Simulation summary

At the AM05 level, rubidium hexafluoroantimonate in R-3 ((10-10) plane strained biaxially by -2.4%) shows a CBM effective mass of 1.02 m0. According to GGA-PBEsol, RbCuO in I4/mmm (I-4m2 symmetry prior to optimization) has a cell volume per atom of 21.4 Å^3/atom. In the lab, RbCuO (I4/mmm) shows a volume of 22.04 Å³/atom (diffraction). According to PET-OMAD-S (machine-learned potential), Mg2Hg3Zn3S8 in P3m1 has a lowest zone-center optical phonon frequency (negative if imaginary) of 18.19 cm⁻¹. According to MACE-MPA-0+D3(BJ) (machine-learned potential), YScGaN3 in Imm2 ((001) plane strained biaxially by -1.5%) has an E(ε) − E(0) of 6.460 meV per atom and a mean in-plane stress σ_∥ (positive = tensile) of -6.013 GPa.